Simulation summary

Al₂GaInO₆ [Cm], +3% biaxial (010) strain at constant perpendicular cell length; LDA; calculated lowest direct bandgap: 2.378 eV
WO₃ [Pm3̄m], +0.5% equibiaxial strain in (001); HSE06@PBE; calculated lowest direct bandgap: 3.210 eV; vs observed: unstrained WO3 (P21/c): smallest direct gap 3.5 eV (direct optical gap, photoelectrochemical)
CsH₂SbO₄ [P2₁], -2.25% biaxial (001) strain at constant perpendicular cell length; PBE+D3; calculated lowest direct bandgap: 2.933 eV
demicheleite-(Br) (BiSBr); r2SCAN+D3(BJ); calculated lowest direct bandgap: 2.374 eV; vs observed: BiSBr (Pnma): smallest direct gap 2.03 eV (film, photothermal deflection spectroscopy)
Hf2ZrTiSe8 [I-4]; PBE; calculated lowest direct bandgap: 0.243 eV
Zn₂SO [Cm]; HSE06@PBE; calculated lowest direct bandgap: 2.658 eV
Al2GaP2As [P3m1], +1.5% biaxial strain in the (10-10) plane; PBE0@PBE; calculated lowest direct bandgap: 2.777 eV
Bi₂Se₂ICl [Pmn2₁], lattice parameters set to Bi₂S₂ICl values; r2SCAN+D3(BJ); calculated lowest direct bandgap: 1.990 eV
Se [P3₁21]; PBE+D3(BJ); calculated lowest direct bandgap: 0.476 eV; vs observed: smallest direct gap 1.95 eV (at an unstated temperature)
rutile HfO₂ [P4₂/mnm]; PBE; calculated lowest direct bandgap: 4.062 eV; vs observed: HfO2 (phase not stated): smallest direct gap 5.9 eV
GeSi2N4 [Pm], +3% biaxial strain in the (001) plane; GFN1-xTB (tight binding); calculated lowest direct bandgap: 3.826 eV
W3MoSe8 [P-6m2]; PBE; calculated lowest direct bandgap: 1.121 eV
AlGaIn₂N₄ [Pm]; HSE06@PBE; calculated lowest direct bandgap: 1.729 eV
AlGaN₂ [P3m1]; HSE06@PBE; calculated lowest direct bandgap: 3.985 eV
InAlSb2 [P-4m2]; r2SCAN; calculated lowest direct bandgap: 0.932 eV
AlB5N6 [Amm2], at 2 GPa; rev-vdW-DF2; calculated lowest direct bandgap: 3.058 eV
Al₂PAs [R3m]; PBE0; calculated lowest direct bandgap: 3.702 eV
NbInC₂ [P6₃mc], +1.2% equibiaxial strain in (112̄0); HSE06@PBE; calculated lowest direct bandgap: 1.761 eV
1T-HfS₂ [P3̄m1]; LDA; calculated lowest direct bandgap: 1.624 eV
WGeSiO6 [P2], at 9 GPa; LDA; calculated lowest direct bandgap: 2.399 eV
ZrTiPb₂O₆ [Fm3̄m], lattice parameters set to Pb₂HfZrO₆ values; PBE; calculated lowest direct bandgap: 2.299 eV
Ge₄SSe₃ [Pm], -2% equibiaxial strain in (001); PBE0; calculated lowest direct bandgap: 1.982 eV
BiSbSe₃ [Pnma], -2% [010] uniaxial strain; HSE06@PBE; calculated lowest direct bandgap: 1.243 eV
ZnMgO₂ [Cm]; HSE06+D3(BJ)-ATM; calculated lowest direct bandgap: 3.789 eV; vs observed: ZnMgO2 (alloy, P63mc): band gap 4.5 eV (film)
Ga₂InP₃ [Imm2]; HSE06@PBE; calculated lowest direct bandgap: 2.105 eV
wurtzite CdSe [P63mc], -1.5% uniaxial strain along [0001]; optB88-vdW; calculated lowest direct bandgap: 0.572 eV; vs observed: unstrained CdSe (P63mc): band gap 1.7 eV (bulk)
Rb2TaNbO6 [Pmm2]; HSE06@PBE; calculated lowest direct bandgap: 4.315 eV
cubic ZrBaO₃, +2.25% [001] uniaxial strain; PBE; calculated lowest direct bandgap: 3.325 eV; vs observed: unstrained ZrBaO3 (cubic perovskite, Pm-3m): smallest direct gap 4.89 eV (UV-visible transmittance)
brucite MgH2O2 [P-3m1]; HSE06@PBE; calculated lowest direct bandgap: 6.351 eV
γ-Ca₂SiO₄; HSE06@PBE; calculated lowest direct bandgap: 6.178 eV
sulvanite Cu3NbS4 [P-43m]; HSE06; calculated lowest direct bandgap: 3.182 eV
rock-salt MgS, at 10 GPa; PBEsol; calculated lowest direct bandgap: 4.640 eV